Compound	Space group	System	Functional	Remark	Result	lab value
BaSrCdPBi	Cmc21	(100) surface, 4.6 Å film	r2SCAN+SOC	doubtful: it includes the strain energy of another functional's geometry	surface energy 0.65 J/m2	-
tetragonal rubidium titanium fluoride (Rb2TiF5)	P4/mmm, tetragonal	ruthenium atom occupying a titanium lattice site, substituted fraction x = 1/4	DFT (PBEsol)	-	density of states within about 0.4 eV of the Fermi level 0.312 states/eV per atom; spin polarisation near the Fermi level 77.82 %; net spin moment of the cell 2 μB; largest spin moment on one atom 0.619 μB	-
tetragonal cesium sodium tantalum selenide (CsNa2TaSe4)	I-42m, tetragonal	-	DFT (PBEsol)	-	volume 32.3 Å³/atom	-
ZrHf2Se5S	Cm	-	r2SCAN+D3(BJ)	doubtful	electron effective mass 0.53 m_e	-
orthorhombic Sc5ZrRh6 intermetallic	Cmmm, orthorhombic	(010) surface plane, 13.5 Å thin film	DFT (PBEsol)	-	work function 3.96 eV	-
tetragonal Y2PdGa7 intermetallic	P-4m2, tetragonal	aluminum atom occupying a gallium lattice site (site 2 of 5), substituted fraction x = 1/28	DFT (PBEsol)	-	substitution energy 0.01 eV	-
trigonal Cd5ZnS5Te	P3m1, trigonal	thallium atom occupying a cadmium lattice site (site 3 of 5), substituted fraction x = 1/20	HSE06 hybrid DFT	doubtful: it includes the strain energy of another functional's geometry	substitution energy 1.82 eV	-
tetragonal holmium nickel germanide (HoNi2Ge2)	I4/mmm, tetragonal	(100) surface plane, 4.0 Å thin film	DFT (PBEsol)	not the ground state	surface energy 1.45 J/m2	-
trigonal NaCuBrI	P3m1, trigonal	(11-20) surface plane, 6.5 Å thin film	HISS	doubtful: it includes the strain energy of another functional's geometry	surface energy 0.11 J/m2	-
K2NiF4	I4/mmm	(001) surface, 19.4 Å film	DFT (PBEsol)	not the ground state	surface energy 0.19 J/m2	-
rhombohedral SnGeSeTe	R3m, rhombohedral	-	PET-MAD-S 1.6 (machine-learned potential)	doubtful: it relaxed to a cell whose proportions differ from the given one's by over 8%	shear modulus (Hill average) 18.22 GPa; Young's modulus (Hill average) 44.63 GPa; Poisson's ratio (Hill average) 0.225; longitudinal speed of sound in a polycrystal 2.975 km/s; transverse speed of sound in a polycrystal 1.772 km/s; elastic Debye temperature 191.2 K	-
hexagonal Mg2PdAl intermetallic	P6_3/mmc, hexagonal	(11-20) surface plane, 10.9 Å thin film	vdW-DF-C09	doubtful: it includes the strain energy of another functional's geometry	surface energy 1.39 J/m2	-
tetragonal AgGaAl5 intermetallic	P4/mmm, tetragonal	mercury atom occupying a gallium lattice site, substituted fraction x = 1/4	DFT-LDA	-	density of states within about 0.4 eV of the Fermi level 0.389 states/eV per atom	-
orthorhombic La2OS2	Cmc2_1, orthorhombic	-	MVS	-	theoretical smallest direct gap 2.803 eV	-
Zr3O2Se3Te	Cm	-	rev-vdW-DF2	-	volume 24.0 Å³/atom	-
delafossite silver aluminate	R-3m, rhombohedral	yttrium atom occupying a silver lattice site, doped with 14.3% yttrium	HSE06 hybrid DFT	-	theoretical widest gap near the Fermi level 2.248 eV; theoretical gap between filled and empty levels 0.479 eV	undoped AgAlO2 (R-3m): optical gap = 3.6 eV (powder, diffuse reflectance)
ZrRu2Si2	I4/mmm	(100) surface, 8.1 Å film	r2SCAN+SOC	-	work function 4.75 eV	-
CuCdAlTe3	Cm	(010) surface, 6.5 Å film	HSE06 hybrid DFT	-	theoretical smallest direct gap 1.707 eV	-
wurtz-kesterite copper zinc silicon sulfide	-	-	r2SCAN+D3(BJ)-ATM	-	theoretical widest gap near the Fermi level 2.200 eV; theoretical gap between filled and empty levels 2.200 eV	Cu2ZnSiS4 (orthorhombic, wurtzite-derived, Pmn21): band gap = 2.94 eV
tetragonal calcium tungsten nitride (Ca3W2N6)	I4/mmm, tetragonal	(101) surface plane, 11.4 Å thin film	r2SCAN+SOC	doubtful: it includes the strain energy of another functional's geometry	surface energy 1.06 J/m2	-
LaY2IrO7	Cmcm	-	r2SCAN meta-GGA	-	density of states within about 0.4 eV of the Fermi level 0.209 states/eV per atom; spin polarisation near the Fermi level -65.15 %; largest spin moment on one atom 0.992 μB	-
Pd3Cu2Au3	Amm2	-	EAM (force field)	-	shear modulus (Hill average) 39.33 GPa; Young's modulus (Hill average) 109.2 GPa; highest zone-centre vibration of the computed cell 189.8 cm⁻¹; energy of mixing from Pd3Cu5 and Pd3Au5 in the Cmmm structure -48.92 meV/atom; Poisson's ratio (Hill average) 0.389; longitudinal speed of sound in a polycrystal 3.870 km/s	-
cubic Fe4PtPd intermetallic	F-43m, cubic	-	r2SCAN meta-GGA	-	elastic constant C44 115.6 GPa; largest spin moment on one atom 2.918 μB; Poisson's ratio (Hill average) 0.296	-
tetragonal RbNa2SbO4	I-42m, tetragonal	-	r2SCAN+D3(BJ)-ATM	-	formation energy -1.77 eV/atom	-
tetragonal sodium cadmium indium sulfide (NaCd2InS4)	I-42m, tetragonal	-	r2SCAN meta-GGA	-	hole mass (harmonic mean over directions) 0.526 m_e	-
hexagonal Sc3Co2Al4 intermetallic	P-6, hexagonal	-	SOGGA	-	density of states within about 0.4 eV of the Fermi level 0.605 states/eV per atom; spin polarisation near the Fermi level -7.75 %; largest spin moment on one atom 0.489 μB	-
rhombohedral Ba2Pt6SiAs	R-3m, rhombohedral	(11-20) surface plane, 10.0 Å thin film	HISS	doubtful: it includes the strain energy of another functional's geometry	surface energy 0.92 J/m2	-
tetragonal titanium palladium silicide (TiPdSi2)	P4/mmm, tetragonal	-	DFT (PBEsol)	-	bulk modulus 166 GPa	-
monoclinic Ta2Re5 intermetallic	C2/m, monoclinic	-	vdW-DF-cx	doubtful: it includes the strain energy of another functional's geometry	formation energy -0.06 eV/atom	-
orthorhombic SnSiGe2	Amm2, orthorhombic	antimony atom occupying a silicon lattice site, substituted fraction x = 1/8	HSE06 hybrid DFT	-	theoretical widest gap near the Fermi level 0.366 eV; theoretical gap between filled and empty levels 0.000 eV	-
MgScGa	F-43m	-	TM	-	volume 21.8 Å³/atom	-
monoclinic Sr2Sb2O2S3	C2/m, monoclinic	neutral antimony self-interstitial, 27-atom host supercell	TASK	-	net spin moment of the cell 1 μB; largest spin moment on one atom 0.168 μB	-